First-principles data

| formula | symmetry | system | expt. | theory | remark | result |
|---|---|---|---|---|---|---|
| Ca2PbV2O8 | R3m | - | - | r2SCAN meta-GGA | - | largest spin moment on one atom 0.000 μB |
| Ag3MnF6 | R-3 | - | - | PBE+U | - | largest spin moment on one atom 4.280 μB |
| Ba2FeSnO6 | P4/mmm, #123 | uniaxially strained by -0.75% along [001] | - | DFT (PBEsol) | - | largest spin moment on one atom 2.895 μB; energy relative to the unstrained cell 0.584 meV/atom; uniaxial stress, positive in tension -1.754 GPa |
| Bi4CoNi3O12 | P-1 | - | - | r2SCAN meta-GGA | - | largest spin moment on one atom 2.680 μB |
| FeIr | R-3m, #166 | ε_biax = -1.5% in the (0001) plane | - | DFT (PBEsol) | - | largest spin moment on one atom 2.460 μB; energy relative to the unstrained cell 12.68 meV/atom; mean in-plane stress, positive in tension -10.65 GPa |
| CrVO4-type FePO4 | - | - | FePO4 (Pnma): ordered moment 4.15 μB (for Fe, at 2 K, by neutron diffraction, on a powder) | DFT (PBEsol) | - | largest spin moment on one atom 3.727 μB |
| CeVO4 | I41/amd | - | - | r2SCAN meta-GGA | - | largest spin moment on one atom 0.799 μB |
| AgCrSeTe | R3m, #160 | - | - | DFT (PBE) | - | largest spin moment on one atom 2.768 μB |
| KMn4O5F | P-4m2 | - | - | PBE+U | - | largest spin moment on one atom 4.210 μB |
| Sr4ZrMn3O12 | Cmmm | - | - | r2SCAN meta-GGA | - | largest spin moment on one atom 2.880 μB |
| MnZrO3 | R-3, #148 | constrained to the MnTiO3 lattice | - | r2SCAN meta-GGA | - | largest spin moment on one atom 4.380 μB |
| La2FeAlO6 | R-3 | -1.5% biaxial strain in the (0001) plane | - | DFT (PBE) | not the ground state | largest spin moment on one atom 3.774 μB; energy relative to the unstrained cell 6.067 meV/atom; mean in-plane stress, positive in tension -5.587 GPa |
| CsFeTiF6 | Imma, #74 | - | - | PBE+U | - | largest spin moment on one atom 3.790 μB |
| Li2FeTe2 | P-4m2, #115 | opposite spins on successive (001) layers | - | r2SCAN meta-GGA | - | largest spin moment on one atom 3.466 μB |
| Mn2BiBr | P3m1, #156 | constrained to the Mn2BiCl lattice | - | r2SCAN meta-GGA | - | largest spin moment on one atom 4.225 μB |
| Sr2MnGe3 | Pnnm | - | - | DFT (PBE) | - | largest spin moment on one atom 3.710 μB |